Simulation summary

Calculations on PbGeSi2O8 [P3] with WC (remark: doubtful: it includes the strain energy of another functional's geometry) yield a formation energy of -1.86 eV per atom. With GGA-PBE, we obtain for Al₄PAs₃ [I-42m] a V/N of 22.8 Å^3/atom. With rev-vdW-DF2, we obtain for Ge₂STe [Cm] (remark: doubtful) a reciprocal of the direction-averaged inverse hole effective mass of 0.221 m_0. With GGA-PBE, we obtain for CsPbClBr₂ [P4/mmm] (at a pressure of 2 GPa) an a of 5.851 angstrom, a c of 5.552 angstrom, a volumetric mass density of 4.677 g/cm³, a nearest-neighbor distance averaged over all atoms of 3.087 angstrom, a shortest Pb–X distance (X in the first shell) of 2.776 angstrom and a maximum first-shell Pb–neighbour separation r_max of 2.926 angstrom. With GGA-PBE, we obtain for ZnTe [F-43m] (at 4 GPa) (remark: without LO-TO splitting) a highest Γ-point phonon frequency of 192 cm⁻¹. Measurements on ZnTe (zinc blende, F-43m) at ambient pressure find a highest zone-centre phonon of 177 cm⁻¹ (single crystal, 300 K, off-resonance Raman). With GGA-PBEsol, we obtain for Ti₄NbN₅ [R-3m] (under uniaxial strain of -1.6% in the [0001] direction) a density of states within about 0.2 eV of the Fermi energy of 0.430 states/eV per atom, a ΔE vs. the undeformed cell of 2.832 meV/atom and a uniaxial tensile stress (negative in compression) of -5.766 GPa. Calculations on Co₅Ni₃Ge₄ [Pmm2] with vdW-DF (remark: doubtful: it includes the strain energy of another functional's geometry) yield a formation energy of 0.08 eV per atom. Calculations on tetragonal BaO₂ (under uniaxial strain of +3% in the [110] direction) with r²SCAN yield a calculated smallest direct gap of 2.629 eV. With PBE0@PBE, we obtain for Ge₃SiO₈ [Cmmm] a calculated bandgap of 4.47 eV. Calculations on PtAs2 [Pa-3] with HSE yield a calculated bandgap of 0.51 eV. Experimentally, PtAs2 (Pa-3) has a band gap of 0.8 eV (polycrystal, thermal gap, approximate, sintered sample, from 700-1000 K data, resistivity vs temperature). Calculations on SrSnO₃ [P6₃mc] with MACE-MPA-0 (machine-learned potential) yield a formation energy of -2.16 eV per atom. With r²SCAN, we obtain for B-Ta₂O₅ ((001) in-plane biaxial strain of +2.4%, no out-of-plane cell relaxation) a reciprocal of the direction-averaged inverse hole effective mass of 4.295 m_0, a ΔE vs. the undeformed cell of 14.69 meV/atom and an average in-plane stress (tensile positive) of 8.276 GPa.